Computed values

## Ni2In-type Rb2S (P63/mmc)
GW (G0W0@LDA) results
calculated band gap: 3.74 eV

## cubic GeTe (Fm-3m)
SCAN results
formation energy: -0.04 eV/atom
observed: GeTe (R3m): formation enthalpy -7.8 kcal/mol (298 K)

## K4HgP2 (R-3m)
GGA-PBEsol results
formation energy: -0.37 eV/atom

## Pd3AuCu4 (Pmm2)
EAM (force field) results
volume: 13.7 Å³/atom

## TiMnMoO7 (P-1)
PBE+U results
volume: 14.5 Å³/atom

## Al3NPAs (P3m1)
MACE-MPA-0 (machine-learned potential) results
formation energy: -0.57 eV/atom

## Pb2HfTaO6 (P4/mmm)
MACE-MPA-0 (machine-learned potential) results
volume: 14.0 Å³/atom

## Al4Te2SeS (P3m1), at 2 GPa
PBE+D3(BJ) results
lowest optical phonon at the zone centre (negative if imaginary): 31.71 cm⁻¹

## Hf4GaAlC2 (P-6m2)
GGA-PBE results
density of states within about 0.2 eV of the Fermi level: 0.295 states/eV per atom

## IrRh2Sn (I4/mmm), +3.6% axial strain in the [001] direction
MACE-MPA-0 (machine-learned potential) results
energy relative to the unstrained cell: 11.45 meV/atom
uniaxial stress, positive in tension: 6.801 GPa

## ordered W0.5Mo0.5Te2 (P-6m2), at p = 4.5 GPa
r²SCAN+rVV10 results
volume: 23.6 Å³/atom

## ZrMo2TiSi4 (Pmm2)
PET-OMAD-S (machine-learned potential) results
volume: 15.5 Å³/atom

## PbCdSeTe (R3m), +1.5% axial strain in the [11-20] direction
r²SCAN results
lattice constant a: 4.330 Å
lattice constant c: 21.09 Å
density: 7.581 g/cm³
mean distance to the nearest neighbour: 2.967 Å
shortest distance from Pb to its first shell of neighbours: 3.091 Å
longest distance from Pb to its first shell of neighbours: 3.224 Å

## Sb2SeTe2 (R3m), +1% axial strain in the [1-100] direction
HSE results
calculated band gap: 0.26 eV
observed: unstrained Sb2SeTe2 (alloy, R-3m): band gap 0.38 eV (4.2 K, infrared transmission)

## KFeHf2O6 (Amm2)
mBJ results
magnetic moment: 0.50 μB/atom

## BaMnPbBi (Imm2), +2.4% axial strain in the [001] direction
GGA-PBEsol results
magnetic moment: 0.01 μB/atom

## Zn2SeTe (P3m1)
GGA-PBEsol results
formation energy: -0.49 eV/atom

## GaSb (P4/mmm)
PET-OMAD-S (machine-learned potential) results
volume: 22.9 Å³/atom

## AlB2-type NbB2 (P6/mmm)
GGA-PBEsol results
density of states within about 0.2 eV of the Fermi level: 0.338 states/eV per atom
mean Fermi velocity: 8.260 10⁵ m/s
shear modulus (Hill average): 223.8 GPa
Young's modulus (Hill average): 538.8 GPa
elastic constant C11: 629.3 GPa
elastic constant C12: 117.2 GPa
observed: Young's modulus 630 GPa

## MgZnSe2 (P63mc)
GGA-PBE results
lowest optical phonon at the zone centre (negative if imaginary): 34.33 cm⁻¹
mean electronic relative permittivity: 5.882

## GaBP2 (R3m)
PET-OMAD-S (machine-learned potential) results
volume: 15.5 Å³/atom

## ordered MoS1.75Se0.25 (P3m1), at p = 3 GPa
GLLB-SC results
electron effective mass: 0.58 m_e

## BaSrZr2O6 (Pmm2)
MACE-MPA-0 (machine-learned potential) results
formation energy: -3.37 eV/atom

## W2Mo2S7Se (Cm), +1.2% (100) biaxial strain
GFN1-xTB (tight binding) results
remark: doubtful
hole mass (harmonic mean over directions): 1.121 m_e